First-principles data

Crystal; Symmetry; System; measured; Theory; Remark; Volume [Å³/atom]
MgCoNi2B; P4/mmm; -; -; PET-OMat-S (machine-learned potential); -; 11.3
Zr2PdCu; P4/mmm; -1% uniaxial deformation along [110]; -; BEEF-vdW; -; 18.3
PdCu2Al3; P4/mmm; -0.8% biaxial strain in the (001) plane; -; EAM (force field); doubtful: it relaxed to a cell whose proportions differ from the given one's by over 8%; 15.1
ScMo2B6; P6/mmm; -; -; SevenNet-l3i5 (machine-learned potential); -; 9.1
Ba2SrY3Ag3Sn3; Imm2; -; -; r2SCAN; -; 29.5
InB3N2P2; Pmm2; -; -; r²SCAN+rVV10; -; 14.1
Ti6O; P-31m; -; volume 15.43 Å³/atom (diffraction); r2SCAN; -; 15.2
Ba2Mg2AgAu3Zn2; C2; -; -; MACE-MPA-0 (machine-learned potential); -; 24.6
TaIrGe; P-43m; -; -; r2SCAN; -; 18.7
Ta3NbW2Ru2; Pmm2; -; -; PBEsol; -; 16.0
Mg2Cd2ZnSe5; Imm2; -; -; PBEsol; -; 26.2
VSe; P6_3/mmc; -; volume 16.59 Å³/atom (diffraction); PBEsol; not the ground state; 16.6